Computed values

Formula  Space group  System  Theory  Result  measured
ZrTiZnN  P63mc  (0001) surface, slab: large  RPBE  hydrogen adsorption energy calculated with the RPBE functional -1.25 eV; OH adsorption energy (RPBE) -2.216 eV; RPBE ΔΔE_ads (H − OH) 0.97 eV  -
LaGeS3  P21/c  neutral S vacancy  r2SCAN+rVV10  net magnetic moment of the vacancy supercell relative to the pristine supercell 0.00 Bohr magnetons  -
TiWRe₂  Fm3̄m, No. 225  -  DFT (r2SCAN)  bulk modulus K 304 GPa  -
Ba₂SnS₄  P2₁/c, No. 14  -  r2SCAN+rVV10  volume 29 A^3/atom  Ba2SnS4 (Pna21): volume = 29.54 Å³/atom (diffraction)
Rh₂InTe  P2₁/c, No. 14  (011)-oriented surface  DFT (r2SCAN)  work function Φ 4.5 eV  -
PrPt4B  P6/mmm  -  DFT (r2SCAN)  bulk modulus K 196 GPa  -
LaThN2  R-3m  -  DFT (r2SCAN)  rigidity modulus 80 GPa; Young's modulus of elasticity 204 GPa  -
Zr₂TaFe₈Al  R3m, No. 160  (011̄2)-oriented surface  DFT (r2SCAN)  specific surface energy 2.5 J m⁻²  -
Ga₂VO₄  Imma, No. 74  (011)-oriented surface  r2SCAN+U+rVV10  specific surface energy 1.2 J m⁻²  -
Co16Ge7VO32  P-43m  -  hybrid DFT (HSE06)  calculated electronic band gap 2.5 eV  -
Mn₂₁O₄₀  P1, No. 1  -  r2SCAN+U  mass density 4.42 g/cm³; formation energy with respect to competing phases 74 meV atom⁻¹  -
GaGeO₃  P3̄1m, No. 162  -  DFT (PBEsol)  calculated electronic band gap 2.2 eV  -